NiMoSi (F-43m, no. 216), (1 1 0) surface plane, slab thickness = 9.9 Å by PBE → specific surface energy 1.74 J/m^2
TaAlO4 (C2/m, no. 12), (0 0 1) surface plane, slab thickness = 12.3 Å by HSE03 → electron affinity 2.51 eV
CsCl-type FeCo, (1 1 0) surface plane, slab thickness = 12.1 Å by EAM (force field) → specific surface energy 1.75 J/m^2
SnSi5 (P3m1, no. 156), (11-20) surface plane, H-capped slab of thickness 7.9 Å by HSE06 → electron affinity 3.28 eV
Bi2Te (P-3m1, no. 164) by PBE → a-axis lattice constant 4.449 angstrom, unit-cell edge length c 24.91 angstrom
In3NAs2 (P3m1, no. 156), O_N defect, on 1 of 4 sublattice sites by r²SCAN → DOS near EF (about ±0.4 eV) 0.101 states/eV per atom
ordered Ba1.5Sr0.5S3 (Imm2, no. 44) by PBEsol+D3(BJ) → atomic volume 25.7 Å3/atom
ordered Hf0.5Zr0.5Cl4 (P2, no. 3) by PBE → calculated Eg 3.58 eV
ReSSe (P-3m1, no. 164), ultrathin sheet, thickness of 2 layers by PBEsol → work function Φ 4.14 eV
Na6S5O (P31m, no. 157) by PBEsol → atomic volume 20.8 Å3/atom
TaAlPb2O6 (Fm-3m, no. 225) by revPBE → atomic volume 12.6 Å3/atom
NiAs2 (C2/c) by PBEsol → a-axis lattice constant 6.597 angstrom, unit-cell parameter b 5.924 angstrom, unit-cell edge length c 5.935 angstrom, volumetric mass density 6.767 g/cm³, mean nearest-neighbour distance 2.284 angstrom, angle between the a and c axes of the conventional cell 118.1 degrees [expt.: NiAs2 (rammelsbergite, Pnnm): density 7.091 g/cm³ (X-ray density)]
Al2Ni (Immm, no. 71) by LDA → heat of formation -0.41 eV/atom
ordered Sn0.2Si0.3Ge0.5 (R3m, no. 160) by GFN1-xTB (tight binding) → compression modulus 68 GPa
ordered Si0.5Ge0.5 (P3m1, no. 156) by PBEsol → a-axis lattice constant 3.921 angstrom, unit-cell edge length c 12.87 angstrom
ordered AlAs0.5Sb0.5 (P3m1, no. 156), (11-20) surface plane, slab thickness = 8.4 Å by LDA → calculated Eg 1.27 eV
ordered Ta0.75Nb0.25C (P-6m2, no. 187), Cl_C defect (next to 5 Ta), on 1 of 16 sublattice sites by LDA (remark: doubtful: it includes the strain energy of another functional's geometry) → ΔE_sub 2.63 eV
ordered Ta0.5Nb0.5N (Imm2, no. 44), (1 0 0) surface plane, slab thickness = 5.9 Å by PBEsol → specific surface energy 3.30 J/m^2
ReTaS4 (Pm, no. 6), ultrathin sheet, 1 monolayer by PBE+D3(BJ) → mean nearest-neighbour distance 2.404 angstrom, vertical distance between the top and bottom atoms 3.203 angstrom, a-axis lattice constant 3.183 angstrom, unit-cell parameter b 5.513 angstrom
SnMg3 (P6_3/mmc, no. 194), (0001) surface plane, slab thickness = 5.2 Å by r²SCAN+SOC → work function Φ 3.86 eV
AlGaO3 (R32, no. 155), F_i^0 defect, periodic cell with 40 atoms by PBE → calculated widest DOS gap near the Fermi level EF 3.623 eV, calculated E_gap (HOMO-LUMO) 0.000 eV [expt.: AlGaO3 (alloy, R-3c): band gap 6.45 eV (film, XPS energy-loss onset)]
HfZrMo2C4 (C2/m), (010) surface, 7.9 Å film by PBEsol → specific surface energy 3.13 J/m^2
novgorodovaite (CaCH2O3Cl), Li_i^0 defect, 32-atom simulation cell, with respect to the elemental phases by LDA (remark: doubtful: it includes the strain energy of another functional's geometry) → E_form -0.57 eV
B2 AgSc (Pm-3m, no. 221), (1 1 0) surface plane, slab thickness = 14.6 Å by PBE → calculated Eg 0.00 eV
Bi2O2S (I4/mmm), (100) surface, 3.8 Å film by PBEsol → electron affinity 3.38 eV
NiTiGe2 (Pmn2_1, no. 31) by PET-OMat-S (machine-learned potential) (remark: without LO-TO splitting) → highest-frequency Γ mode without LO–TO splitting 295 cm⁻¹
ε-FeSi-type NiSi, V_Ni^0 defect, periodic cell with 32 atoms by PBEsol → DOS near EF (about ±0.4 eV) 0.375 states/eV per atom
Ge4SSeTe2 (Pmm2, no. 25) by rev-vdW-DF2 (remark: doubtful: the gap is so narrow that the bands may be inverted) → effective mass of electrons 0.15 m0
Al3InAs3Sb (Cm, no. 8) by r²SCAN → effective mass of electrons 0.11 m0
PbGeO3 (Cm, no. 8) by SevenNet-l3i5 (machine-learned potential) → atomic volume 16.1 Å3/atom [expt.: PbGeO3 (R-3): volume 17.08 Å³/atom (293 K, diffraction)]
ScAlN2 (P4/mmm), (110) surface, 8.6 Å film by r²SCAN → electron affinity 1.91 eV
L10 PtPd (P4/mmm, no. 123), (1 0 1) surface plane, slab thickness = 6.7 Å by LDA → work function Φ 5.81 eV